Computed values

According to PBEsol, GaSc2N3 (space group Cmcm, No. 63) (+1.5% (100) biaxial strain) has a theoretical direct gap E_g,dir of 1.517 eV.
According to HSE06, Rb2ZnH4 (space group I4/mmm) has a theoretical direct gap E_g,dir of 3.271 eV.
According to LDA, Bi2Te3 (space group Fdd2) (+2% biaxial strain in the (100) plane) has a theoretical direct gap E_g,dir of 0.513 eV. Experimentally, unstrained Bi2Te3 (R-3m) has a smallest direct gap of 0.18 eV.
At the HSE06 level, tetragonal yttrium niobate (space group I41/a, No. 88) (at 1.5 GPa) shows a theoretical direct gap E_g,dir of 5.755 eV. Measurements on YNbO4 (C2/c) at ambient pressure find a band gap of 4.1 eV.
At the DSH level, xenon (space group Im-3m, No. 229) shows a theoretical direct gap E_g,dir of 10.31 eV. Experimentally, Xe (Fm-3m) has a band gap of 9.33 eV (limit of the j=3/2 exciton series).
At the HSE06 level, ZnSe (space group P63mc) (-1.6% uniaxial strain along [11-20]) shows a theoretical direct gap E_g,dir of 2.464 eV. In experiments on unstrained ZnSe (cubic, F-43m), the band gap is 2.67 eV (300 K).
According to r2SCAN, ordered Mg0.125Cd0.75Zn0.125S (space group P-42m, No. 111) (at 4 GPa) has a theoretical direct gap E_g,dir of 2.082 eV.
According to HSE06+D3(BJ), TiSn2S6 (space group R-3) has a theoretical direct gap E_g,dir of 1.358 eV.